Simulation summary

compound  space group  case  observed  theory  remark  result
monoclinic C10H12N2  Cc  under an applied pressure of 0.5 GPa  -  r²SCAN+D3(BJ)  -  longest center-to-vertex distance in the H coordination polyhedron 1.096 angstrom; volume change -2.741 %
orthorhombic ZrRhPdPt  Pmmm  -  -  PET-OMat-S (machine-learned potential)  -  VRH shear modulus G 96.77 GPa; E_Hill 249.1 GPa; Hill-averaged Poisson ratio 0.287; isotropic aggregate VP 5.034 km s⁻¹; polycrystalline shear wave velocity 2.750 km s⁻¹; Debye characteristic temperature from elastic data 361.8 K
Ba2Cu2Te2Se  C2/m  -  -  r2SCAN  -  volume 33.0 Å³/atom
FeRuCo16  C2/m  -  -  PBEsol  -  electronic density of states near the Fermi level (within about 0.4 eV) 1.265 states/eV per atom; spin polarisation of the electronic states near the Fermi level -38.66 %; maximum spin magnetic moment on a single atom 2.644 Bohr magnetons
hexagonal LaFe2Ge  P6_3/mmc  -  -  AM05  -  theoretical E_gap 0.00 eV
orthorhombic Ta3Ti2W3  Immm  -  -  PBEsol  -  heat of formation -0.04 eV atom⁻¹
tetragonal ScIrCo2  P4/mmm  lattice fixed to that of ScIrRh2  -  v2-sregTM  -  electronic density of states near the Fermi level (within about 0.2 eV) 0.865 states/eV per atom; mean Fermi velocity ⟨vF⟩ 3.131 10⁵ m/s; spin polarisation of the electronic states near the Fermi level -55.64 %; maximum spin magnetic moment on a single atom 1.712 Bohr magnetons
monoclinic iron(III) niobate  P2/c  (001) plane strained biaxially by +1%  -  r2SCAN  -  net magnetization 0.83 μB/atom
orthorhombic Y2TiNb3Ge4  C222  -  -  r2SCAN  -  ρ 6.809 g cm⁻³; average nearest-neighbor distance 2.679 angstrom; unit-cell edge length a 5.687 angstrom; b-axis lattice constant 11.99 angstrom; lattice constant c 5.687 angstrom; ⟨dNN⟩ (Ti site, 8-fold coordination) 2.748 angstrom
tetragonal LuIrFeB2  I-4m2  -  -  r2SCAN  -  volume 12.6 Å³/atom
cubic NiIn4  Im-3m  -  -  PET-OMat-S (machine-learned potential)  -  heat of formation -0.01 eV atom⁻¹
tetragonal ZnTaNi2  P4/mmm  -  -  r2SCAN  -  incompressibility 192 GPa
Ca2SO  Pmma  -  -  WC  -  effective mass of electrons 0.48 m_e
TaNb2Ni2Al7  Cm  at 4 GPa  -  HSE06  -  electronic density of states near the Fermi level (within about 0.4 eV) 0.367 states/eV per atom
orthorhombic Ti5NbNi6  Immm  -  -  PBEsol  -  volume 13.1 Å³/atom
tetragonal LaRuPtSi2  P4/nmm  -  -  SevenNet-l3i5 (machine-learned potential)  -  VRH shear modulus G 43.87 GPa; E_Hill 119.6 GPa; C11 212.2 GPa; C12 122.8 GPa; C13 112.3 GPa; C33 192.7 GPa
CdClI  P21/m  +3.6% uniaxial strain along [001]  -  HSE06+D3  -  effective mass of electrons 0.32 m_e
tetragonal ZrMn2Zn3  P4/mmm  -  -  LDA  -  electronic density of states near the Fermi level (within about 0.4 eV) 0.720 states/eV per atom; maximum spin magnetic moment on a single atom 3.189 Bohr magnetons
tetragonal CdZnS2  P-4m2  (110) plane strained biaxially by -1.6%  -  HSE06@PBE  -  theoretical E_gap 2.49 eV
monoclinic Ba2SnIn  Cm  uniaxially strained by -1.5% along [100]  -  LDA  -  electronic density of states near the Fermi level (within about 0.2 eV) 0.715 states/eV per atom; mean Fermi velocity ⟨vF⟩ 3.466 10⁵ m/s
monoclinic Nb2Mo5  C2/m  (001) plane strained biaxially by +3%  -  PET-OMAD-S (machine-learned potential)  -  strain energy 30.55 meV/atom; average in-plane stress (tensile positive) 10.07 GPa
K2AlH5  P4/mmm  -  -  AK13  -  effective mass of electrons 0.81 m_e
monoclinic RuO4 (ruthenium tetroxide)  C2/c  (100) plane strained biaxially by -3%  -  rev-vdW-DF2  doubtful  direction-averaged hole mass mh (harmonic mean) 2.432 m_e
hexagonal Mn5Co  P-62m  +3% [0001]/[11-20] shear strain  -  LDA  -  electronic density of states near the Fermi level (within about 0.2 eV) 1.234 states/eV per atom
Sn2PtS3Se3  P3m1  -1% uniaxial strain along [1-100]  -  LDA  -  theoretical lowest direct bandgap 1.113 eV
orthorhombic PbZrO3 (lead zirconate)  Amm2  uniaxially strained by -0.75% along [001]  unstrained PbZrO3 (Amm2): volume = 14.36 Å³/atom (diffraction)  HSE06  -  volume 14.5 Å³/atom
orthorhombic CrPSiO  Pmc2_1  parallel magnetic moments  -  PBEsol  -  volume 15.4 Å³/atom
rhombohedral Li3VSSe3  R3m  -  -  SevenNet-0 (machine-learned potential)  -  incompressibility 13 GPa
cubic MnFeRhGe  F-43m  -2.4% biaxial (111) strain at constant perpendicular cell length  -  HISS  -  theoretical E_gap 0.00 eV
trigonal KCrOsO6  P312  -  -  PBEsol  doubtful  optical reflectance for 589 nm light 18.32 %; real part of the complex refractive index at 589 nm 2.406; k at 589 nm 0.427; real part of the complex refractive index at 193 nm 1.595; k at 193 nm 0.725
triclinic C6Al2Cl10N2S4  P-1  under an applied pressure of 1.5 GPa  C6Al2Cl10N2S4 (P-1) at ambient pressure: volume = 22.63 Å³/atom (293 K, diffraction)  r²SCAN+rVV10  -  volume 19.8 Å³/atom
monoclinic In5GaN2As4  Cm  -3% biaxial (010) strain at constant perpendicular cell length  -  r2SCAN  -  average nearest-neighbor distance 2.288 angstrom; distance from arsenic to the closest atom in its first coordination shell 2.467 angstrom; longest center-to-vertex distance in the As coordination polyhedron 2.733 angstrom